DFT results

crystal; symmetry; system; theory; result; lab value
D024 HfPt3; -; -; DFT (r2SCAN); net magnetic moment μ 0.0 μB/atom; -
μ-Mo6Co7; -; (0001) face; RPBE; "DFT (RPBE) adsorption energy for H* -0.68 eV; DFT (RPBE) adsorption energy for S* -2.759 eV; RPBE adsorption energy difference E_ads(H) − E_ads(S) 2.08 eV"; -
LiPbI3; P21/m; -; r2SCAN+rVV10; calculated E_g 3.0 eV; -
zircon-type ScVO4; -; gap: G0W0, wavelength: 589, thickness: 500; G₀W₀@r2SCAN; calculated G0W0 band gap used for the scissor correction of the spectrum 4.68 eV; optical gap 3.49 eV (77 K, lowest band of the luminescence excitation spectrum)
Ag7PS6; P213; -; DD-r2SCANH with spin-orbit coupling; calculated E_g 2.1 eV; -
Cu2InAlTe4; I-4; -; DD-r2SCANH with spin-orbit coupling; DD-r²SCANH direct–fundamental gap difference E_g,dir − E_g 0.02 eV; -
Zr3SiO; Cmcm; -; DFT (r2SCAN); "shear modulus 93 GPa; Young modulus 234 GPa"; -
BaSn2Cl6; C2/m; -; HSE06+D3; calculated E_g 3.9 eV; -